Simulation summary

wurtzite GaAs (P63mc, no. 186) | HSE06+D3 (remark: without LO-TO splitting) | highest phonon wavenumber at q = 0 (without LO–TO splitting): 281 cm^-1; vs experiment: GaAs (P63mc): highest zone-centre phonon = 267 cm⁻¹ (nanostructure, Raman scattering at room temperature)
rhombohedral Na2Th2P3F (R3m, no. 160) | r2SCAN (remark: without LO-TO splitting) | highest phonon wavenumber at q = 0 (without LO–TO splitting): 363 cm^-1
tetragonal CsLiMoO4 (I-4, no. 82) | r2SCAN+rVV10 (remark: without LO-TO splitting) | highest phonon wavenumber at q = 0 (without LO–TO splitting): 945 cm^-1; vs experiment: CsLiMoO4 (F-43m): highest zone-centre phonon = 925 cm⁻¹ (single crystal, stimulated Raman scattering)
BiZrSbS5 (Cm) | r2SCAN+rVV10 (remark: without LO-TO splitting) | highest phonon wavenumber at q = 0 (without LO–TO splitting): 324 cm^-1
monoclinic HgSb2S4 (C2/m, no. 12) | r2SCAN (remark: without LO-TO splitting) | highest phonon wavenumber at q = 0 (without LO–TO splitting): 355 cm^-1
tetragonal Ca(SCN)2 (P-421m, no. 113) | r2SCAN (remark: without LO-TO splitting) | highest phonon wavenumber at q = 0 (without LO–TO splitting): 2061 cm^-1
monoclinic Pb2VO2(SeO3)2Cl (P21, no. 4) | r2SCAN (remark: without LO-TO splitting) | highest phonon wavenumber at q = 0 (without LO–TO splitting): 946 cm^-1
trigonal Ba(BF4)F (P3, no. 143) | r2SCAN+rVV10 (remark: without LO-TO splitting) | highest phonon wavenumber at q = 0 (without LO–TO splitting): 1085 cm^-1
monoclinic BiBr3 (P21/c, no. 14) | r2SCAN+D4 (remark: without LO-TO splitting) | highest phonon wavenumber at q = 0 (without LO–TO splitting): 188 cm^-1
BiNbO4 (C2/c) | HSE06 (remark: without LO-TO splitting) | highest phonon wavenumber at q = 0 (without LO–TO splitting): 775 cm^-1; vs experiment: BiNbO4 (Pnna): highest zone-centre phonon = 894 cm⁻¹ (powder, Raman scattering at room temperature)
monoclinic BaMg2S3 (Cc, no. 9) | r2SCAN (remark: without LO-TO splitting) | highest phonon wavenumber at q = 0 (without LO–TO splitting): 367 cm^-1
CsNb3O6(SeO3)(TeO3) (P63) | r2SCAN (remark: without LO-TO splitting) | highest phonon wavenumber at q = 0 (without LO–TO splitting): 915 cm^-1